Simulation summary

[HSE] IrIn2BiO8 in Cmmm, +1.6% biaxial strain in the (001) plane: theoretical Eg = 1.40 eV
[PET-OMat-S (machine-learned potential)] Sc4TiMnCo6 in P-3m1: GH = 45.89 GPa, Hill Young's modulus EH = 122.8 GPa, elastic stiffness c11 = 204.8 GPa, elastic stiffness c12 = 76.20 GPa, elastic stiffness c13 = 90.16 GPa, elastic stiffness c33 = 216.2 GPa
[SevenNet-l3i5 (machine-learned potential)] TmCuGe in P63mc: bulk modulus B = 95 GPa
[r²SCAN] cubic IrAg₇ in Fm-3m: Poisson's ratio (Hill) = 0.373, longitudinal sound velocity vl (polycrystalline) = 3.854 km s⁻¹, transverse acoustic velocity vT in polycrystalline form = 1.735 km s⁻¹, θD from the mean sound velocity = 227.6 K
[B3LYP] monoclinic MnSn₂O₂Cl₂ in C2/m, spin-parallel state: maximum atom-resolved spin moment = 4.511 μ_B
[HSE] monoclinic HfNb₂CrC₄ in C2/m: D(E) averaged from about 0.2 eV below to about 0.2 eV above EF = 0.159 states/eV per atom, spin polarisation of the electronic states near the Fermi level = -43.24 %, maximum atom-resolved spin moment = 2.578 μ_B
[r²SCAN] orthorhombic MnOs₆Ga₆ in Immm: cell volume per atom = 15.8 Å3/atom
[HSE06+D3] triclinic C₇H₇BrN₂S in P-1, under 1 GPa: theoretical lowest direct band-gap energy E_dir = 4.392 eV
[mBEEF] hexagonal W₂Ir₃Co₃ in P-6m2, (11-20)-plane biaxial strain: +1.5%: D(E) averaged from about 0.2 eV below to about 0.2 eV above EF = 0.426 states/eV per atom, spin polarisation of the electronic states near the Fermi level = -3.22 %, maximum atom-resolved spin moment = 1.453 μ_B
[r2SCAN+D3(BJ)] orthorhombic Nb₂WMoSe₈ in Pmm2, +2.25% [100] uniaxial strain: cell volume per atom = 21.6 Å3/atom
[WC] rhombohedral SrPdCuZn in R3m: D(E) averaged from about 0.2 eV below to about 0.2 eV above EF = 0.413 states/eV per atom, mean Fermi velocity ⟨vF⟩ = 6.542 10⁵ m/s
[EAM (force field)] cubic TiCu₃ in Pm-3m (remark: without LO-TO splitting): highest optical phonon frequency at Γ = 294 1/cm
[r²SCAN] orthorhombic AuNaS in Cmcm: theoretical Eg = 2.33 eV
[GGA-PBEsol] Ta₂GaC MAX phase in P6₃/mmc, under 16 GPa: D(E) averaged from about 0.2 eV below to about 0.2 eV above EF = 0.339 states/eV per atom
[MACE-MPA-0 (machine-learned potential)] rhombohedral V₃WNi₃Si₅ in R3m: cell volume per atom = 14.1 Å3/atom
[LDA] orthorhombic Ca₄AgTiN₂ in Amm2, in the Ca₄AgSnN₂ lattice: net spin moment = 0.37 μB/atom
[optB88-vdW] cubic K₃WO₄F in P-43m: theoretical lowest direct band-gap energy E_dir = 4.491 eV
[MS0] orthorhombic Zr₂Nb₄FeAs₂ in Amm2 (remark: doubtful: it includes the strain energy of another functional's geometry): formation enthalpy = -0.44 eV/atom
[HSEsol] tetragonal Mg₅PdIn in P4/mmm: D(E) averaged from about 0.2 eV below to about 0.2 eV above EF = 0.281 states/eV per atom
[vdW-DF-cx] monoclinic In₂Si₂O₇ in C2/m, under 3 GPa (remark: doubtful): hole eff. mass (directional harmonic avg.) = 1.981 m_0
[HSE06+D3] triclinic C₁₈H₁₄O₂Se₂ in P-1, (001)-plane biaxial strain: +3%: theoretical lowest direct band-gap energy E_dir = 1.714 eV, strain energy Es = 0.369 meV/atom, half-trace of the in-plane stress tensor (compression negative) = 0.290 GPa
[GGA-PBEsol] hexagonal Fe₃Sn in P6₃/mmc, (10-10)-plane biaxial strain: +0.5%: lattice parameter c = 4.275 Å, ρ_calc = 8.966 g cm⁻³, mean nearest-neighbour (NN) spacing = 2.496 Å, d_min(Fe–first shell) = 2.438 Å, largest Fe–ligand distance in the first coordination shell = 2.933 Å, perpendicular strain ε⊥ along the (10-10) normal = -0.484 %; vs expt.: unstrained Fe3Sn (P63/mmc): a = 5.463, c = 4.355 Å (powder X-ray diffraction)
[HSE12] rhombohedral Ga₃AlN₃P in R3m, Cm-type order, 50% pairs of dissimilar atoms: theoretical Eg = 1.21 eV
[PET-MAD-S 1.6 (machine-learned potential)] LaRu2GeSi in I4mm: formation enthalpy = -0.84 eV/atom